Calculated properties

formula & symmetry & system & functional & mean atomic volume [A^3/atom] & experiment \\
\hline
intermetallic NbAuLi & #67 & under 9 GPa pressure & PET-OMat-S (machine-learned potential) & 15 & - \\
intermetallic TaAl & #129 & - & DFT-PBEsol & 17 & - \\
Na2ZrF6 (sodium zirconium fluoride) & #189 & - & DFT (r2SCAN) & 11 & Na2ZrF6 (P21/c): volume = 13.34 Å³/atom (diffraction) \\
GaAl3N4 (gallium aluminum nitride) & #160 & under 8 GPa pressure & DFT (r2SCAN) & 10 & - \\
Sc3Pd2Al3Si & P-62m & - & PET-OMAD-S (machine-learned potential) & 17 & - \\
ZrTi2HfO8 (zirconium titanium hafnium oxide) & #65 & - & DFT-PBEsol & 11 & - \\
HgSe3TeZn3 & #160 & - & r2SCAN+rVV10 & 25 & - \\
CaCuNiP2 (calcium copper nickel phosphide) & #119 & - & rMS-RPBEl & 15 & - \\
LuRhF6 (lutetium rhodium fluoride) & #148 & - & r2SCAN0 & 15 & - \\
AsMg2Sb3Sr4 & #8 & - & PET-OMat-S (machine-learned potential) & 33 & - \\
intermetallic Sc3CuRh2Ga3 & #189 & - & PET-OMAD-S (machine-learned potential) & 16 & - \\
Y3PdAg2 & P-3m1 & - & PET-OMAD-S (machine-learned potential) & 22 & - \\
intermetallic MnCu4In & #216 & - & hybrid DFT (HSE06) & 14 & - \\
Y2Ru3Ni & R-3m & - & PET-OMat-S (machine-learned potential) & 17 & - \\
PtSi2 (platinum silicide) & #58 & - & DFT (r2SCAN) & 16 & - \\
intermetallic MoPt2Au & #123 & - & OFR2 & 16 & - \\
In3B2P3As2 & Imm2 & - & DFT (r2SCAN) & 20 & - \\
Ni5Si (nickel silicide) & #65 & - & MS-PBEl & 10 & - \\
GaIn5S3Se3 & #156 & biaxially strained by +2.25% in the (0001) plane & rVV10 & 29 & - \\
intermetallic Hf2Pt2ZnHg & #12 & biaxially strained by +0.8% in the (001) plane & hybrid DFT (HSE06) & 18 & - \\
B1 PSc & - & - & PET-OMat-S (machine-learned potential) & 19 & volume = 18.74 Å³/atom (diffraction) \\
intermetallic Rh3PtAl4 & #47 & under 6 GPa pressure & BEEF-vdW & 14 & - \\
InGaAl2P4 (indium gallium aluminum phosphide) & #38 & - & PET-MAD-S 1.6 (machine-learned potential) & 22 & - \\
SrCaZnAs2 (strontium calcium zinc arsenide) & #36 & biaxially strained by +0.8% in the (100) plane & DFT (r2SCAN) & 25 & - \\
BeZn4S2Se3 & R3m & - & SG4 & 20 & - \\
AgCuMgSe4Si & #82 & - & PBEsol+D3(BJ)-ATM & 22 & - \\
chalcopyrite P2SiZn & #122 & uniaxial strain ∥ [110]: -3% & HSE12s & 19 & - \\
LaCu4In & F-43m & - & vdW-DF3-opt1 & 16 & - \\
intermetallic Mg2Y3Sc & #123 & uniaxial strain ∥ [100]: +3% & DFT-PBEsol & 27 & - \\
intermetallic ScCuPtSn & #216 & - & rev-vdW-DF2 & 17 & - \\
Ta2NbSn2 & P4/mbm & - & HISS & 19 & - \\
Si2C3 & I-4m2 & at 10 GPa & DFT (r2SCAN) & 9 & - \\